Calculations on trigonal O6ThTi2 [No. 162] with HSE yield a calculated min. direct gap of 5.00 eV, a calculated SOC-corrected band gap of 4.83 eV, a density of 6.28 g/cm³ and an E_hull (compound itself excluded from the hull) of 17 meV per atom. Experimentally, O6ThTi2 (C2/m) has a density of 6.13 g/cm³ (synthetic, calcined hydroxides, X-ray diffraction).
With GGA-PBEsol, we obtain for tetragonal PPd5Y [No. 123] a magnetic moment of 0.00 μ_B/atom.
With r²SCAN, we obtain for tetragonal BaBi2Sb [No. 131] a flat-surface solar absorptance of 40 %, a plasmonic figure of merit −ε′/ε″ at 633 nm of 0.61, a reflectance R at λ = 633 nm of 54 %, a visible light transmittance of a film 10 nm thick of 41 % and an absolute reflectance anisotropy between polarizations at 633 nm of 45 points.
With r²SCAN, we obtain for tetragonal Pt3Y4 [No. 123] a hyperbolic bandwidth of 0.00 eV, a CIELAB chroma C*ab of 17, a CIELAB lightness of 78, an a* of 4, a CIE 1976 colour parameter b* of 16 and a lowest principal plasma energy of 4.13 eV.
With r²SCAN, we obtain for SrAs2O6 [P-31m] a volume of 12.5 Å³/atom.
Calculations on trigonal Mo6C2H [No. 162] with r²SCAN yield an E_form of -0.04 eV/atom.
Calculations on rhombohedral Mg2O6SbSc [No. 146] with a calculation of effective masses (r2SCAN on HSE06's structure, without spin-orbit coupling) yield an average hole effective mass of 4.91 mₑ, an electron density-of-states effective mass of 0.52 mₑ, a lightest principal electron mass of 0.51 mₑ, a m*e along the heaviest axis of 0.61 mₑ, a vertical energy gap from the conduction band edge to the next band up of 1.40 eV and a DOS effective mass md* for holes of 14.38 mₑ.
Calculations on trigonal CuI [No. 156] with r2SCAN+rVV10 yield an E_form of -0.14 eV/atom. As measured, CuI (F-43m) has a formation enthalpy of -67.8 kJ/mol (298.15 K).
With r²SCAN, we obtain for trigonal O14Rb3Ta3V2 [No. 157] a volume of 14.1 Å³/atom.
Calculations on Ag2Nb4O11 [R3c] with r²SCAN yield a magnetic moment of 0.00 μ_B/atom.
Calculations on ScTeI [P21/m] with r2SCAN+D4 yield a density of 4.89 g/cm³ and an E_hull (compound itself excluded from the hull) of 23 meV per atom.
With r²SCAN, we obtain for SrSc2S4 [Cmcm] an electron effective mass m* of 0.61 mₑ.
Calculations on trigonal MoW2 [No. 164] with PBEsol, at 300 K with vibrations yield a PBEsol volume at room temperature including vibrational effects of 15.64 Å³/atom.
Calculations on orthorhombic ordered Zr0.5Ti0.5O2 [No. 29] with r²SCAN (remark: without LO-TO splitting) yield a top zone-centre optical mode of 830 1/cm. In the lab, Zr0.5Ti0.5O2 (alloy, Pbcn) shows a highest zone-centre phonon of 799 cm⁻¹ (Raman spectroscopy).
With a calculation of effective masses (r2SCAN on HSE06's structure, without spin-orbit coupling), we obtain for Ba2LuNbO6 [Fm-3m] an average hole effective mass of 1.91 mₑ, an electron density-of-states effective mass of 5.15 mₑ, a lightest principal electron mass of 0.76 mₑ, a m*e along the heaviest axis of 0.76 mₑ, a vertical energy gap from the conduction band edge to the next band up of 0.00 eV and a DOS effective mass md* for holes of 6.35 mₑ.
Calculations on hexagonal LiSbZn [No. 186] with r2SCAN+rVV10 yield a volume of 19.9 Å³/atom.
Calculations on rhombohedral ClOTl [No. 166] with r2SCAN+rVV10 yield an electron effective mass m* of 0.21 mₑ.
Calculations on tetragonal Ca5Ga3 [No. 140] with r²SCAN yield a flat-surface solar absorptance of 43 %, a plasmonic figure of merit −ε′/ε″ at 633 nm of 0.14, a reflectance R at λ = 633 nm of 54 %, a visible light transmittance of a film 10 nm thick of 29 %, an absolute reflectance anisotropy between polarizations at 633 nm of 0 points and an Ep,mid/Ep,max of the three principal plasma energies of 0.85.
Calculations on orthorhombic PdPt2Ta [No. 59] with GGA-PBEsol yield a mean linear thermal expansion coefficient at room temperature (full QHA, PBEsol) of 8.1 ×10⁻⁶ K⁻¹, a fraction of the positive thermal expansion canceled by negative-Grüneisen modes at room temperature (PBEsol) of 0.0 % and a mismatch of mean αL(300–1000 K) with 8 × 10⁻⁶ K⁻¹ (DFT-PBEsol) of 0.0 ×10⁻⁶ K⁻¹.
Calculations on orthorhombic F4MgNa2 [No. 65] with r²SCAN yield a magnetic moment of 0.00 μ_B/atom.
Calculations on rhombohedral Al3B10Mo2 [No. 166] with r²SCAN yield a volume of 8.7 Å³/atom.
With r²SCAN, we obtain for tetragonal SbScTe [No. 129] an E_form of -0.97 eV/atom.
With GGA-PBEsol, we obtain for rhombohedral K2O3Sn2 [No. 155] (remark: without LO-TO splitting) a top zone-centre optical mode of 676 1/cm.
With HSE, we obtain for monoclinic CsF2Tl [No. 15] a calculated energy band gap of 4.62 eV.
Calculations on orthorhombic CoHfZr2 [No. 63] with r²SCAN yield a volume of 19.6 Å³/atom.
Calculations on hexagonal AgBe3Sc3Si2 [No. 189] with r²SCAN yield a volume of 15.1 Å³/atom.
With r²SCAN, we obtain for orthorhombic Au2HfPd [No. 31] an E_form of -0.65 eV/atom.
Calculations on theta-Al2O3 [C2/m] with r²SCAN yield an electron effective mass m* of 0.40 mₑ.
With GGA-PBEsol, we obtain for cubic Li3TbTl4 [No. 229] a mean linear thermal expansion coefficient at room temperature (full QHA, PBEsol) of 25.1 ×10⁻⁶ K⁻¹, a fraction of the positive thermal expansion canceled by negative-Grüneisen modes at room temperature (PBEsol) of 0.0 % and an isentropic temperature-pressure coefficient (PBEsol, 300 K) of 11.2 K/GPa.
With r2SCAN+D4, we obtain for La2CCl2 [R-3m] an E_form of -1.68 eV/atom.
Calculations on orthorhombic B2Ba3N4 [No. 52] with r²SCAN (remark: without LO-TO splitting) yield a top zone-centre optical mode of 941 1/cm.
With r²SCAN, we obtain for trigonal AlGaLuSi2 [No. 156] a density of 5.64 g/cm³, an E_hull (compound itself excluded from the hull) of 82 meV per atom, a cohesive energy Ec of 4.32 eV/atom and a DOS at EF of 0.29 per eV per atom.